{"formula": "CaMgFeH6", "sg": "F-43m", "case": "under biaxial strain of +0.75% in the (110) plane", "xc": "DFT-PBEsol", "V/N [Å3/atom]": 8}
{"formula": "PtAg", "sg": "P-6m2", "xc": "TPSS", "near-Fermi-level density of states (DOS, window half-width ≈ 0.2 eV) [states/eV per atom]": 0.385, "avg. Fermi velocity v_F [10⁵ m/s]": 8.836}
{"formula": "NiSe", "sg": "Fm-3m", "case": "under biaxial strain of +1.5% in the (001) plane", "xc": "DFT-PBEsol", "near-Fermi-level density of states (DOS, window half-width ≈ 0.2 eV) [states/eV per atom]": 0.747, "avg. Fermi velocity v_F [10⁵ m/s]": 6.894, "strain energy per atom [meV atom⁻¹]": 5.478, "average in-plane normal stress (+ tensile, − compressive) [GPa]": 3.968}
{"formula": "Ta", "sg": "Im-3m", "xc": "DFT-PBE", "volumetric mass density [g/cc]": 16.44, "average distance from each atom to its closest neighbor [Å]": 2.874, "unit cell dimension a [Å]": 3.319, "shortest Ta–X distance (X any atom) [Å]": 2.874, "observed": "density 16.6 g/cm³ (cubic), a = 3.296 Å (polycrystal, 298 K)"}
{"formula": "BaGeMoO6", "sg": "P312", "xc": "HSE03", "calculated bandgap [eV]": 2.7}
{"formula": "CdGe2I6", "sg": "P-3m1", "xc": "rev-vdW-DF2", "hole eff. mass (directional harmonic avg.) [m_e]": 1.155}
{"formula": "MgSnN2", "sg": "P3m1", "xc": "DFT-PBE", "remark": "doubtful", "C44 [GPa]": 48.85, "Poisson's ratio (Voigt–Reuss–Hill average)": 0.286, "longitudinal acoustic velocity (polycrystalline average) [km/s]": 6.212, "transverse wave speed c_T in a polycrystalline solid [km/s]": 3.401, "Debye temperature Θ_D from the average sound velocity [K]": 463.6}
{"formula": "PbSnO3", "sg": "Cmcm", "case": "constrained to the PbGeO3 lattice", "xc": "MACE-MPA-0+D3(BJ) (machine-learned potential)", "remark": "without LO-TO splitting", "highest phonon wavenumber at q = 0 (without LO–TO splitting) [1/cm]": 744}
{"formula": "ferroelectric LiNbO3", "case": "under biaxial strain of -1.2% in the (11-20) plane", "xc": "PET-MAD-S 1.6 (machine-learned potential)", "V/N [Å3/atom]": 10, "observed": "unstrained LiNbO3 (R3c): volume 10.55 Å³/atom (diffraction)"}
{"formula": "ordered Si0.5Ge0.5", "sg": "P-6m2", "case": "under biaxial strain of +0.8% in the (10-10) plane", "xc": "DFT-PBE", "remark": "without LO-TO splitting", "highest phonon wavenumber at q = 0 (without LO–TO splitting) [1/cm]": 465, "observed": "Si0.5Ge0.5 (diamond-type random alloy, Fd-3m): highest zone-centre phonon 490 cm⁻¹ (film, 300 K, Raman scattering)"}
{"formula": "HgSnS2", "sg": "P4/mmm", "xc": "DFT-PBEsol", "near-Fermi-level density of states (DOS, window half-width ≈ 0.2 eV) [states/eV per atom]": 0.233, "avg. Fermi velocity v_F [10⁵ m/s]": 8.273}
{"formula": "β-tin Si", "xc": "SCAN", "near-Fermi-level density of states (DOS, window half-width ≈ 0.2 eV) [states/eV per atom]": 0.333, "avg. Fermi velocity v_F [10⁵ m/s]": 13.20}
{"formula": "GeSb2S4", "case": "2D sheet", "xc": "DFT-PBE", "remark": "doubtful", "electron affinity (EA) [eV]": 6.0}
{"formula": "A7 Sb", "case": "pressurized to 8 GPa", "xc": "MACE-MPA-0 (machine-learned potential)", "remark": "doubtful; without LO-TO splitting", "highest phonon wavenumber at q = 0 (without LO–TO splitting) [1/cm]": 80, "observed": "Sb (rhombohedral beta-antimony, R-3m) at ambient pressure: highest zone-centre phonon 150.1 cm⁻¹ (Raman microscopy)"}
{"formula": "Cs2MoNaF6", "sg": "Fm-3m", "case": "under biaxial strain of -2.4% in the (111) plane", "xc": "HSE06@PBE", "net spin moment [μB/atom]": 0.3}
{"formula": "Sc4YInN6", "sg": "Pm", "xc": "PET-OMAD-S (machine-learned potential)", "formation energy per atom [eV/atom]": -1.6}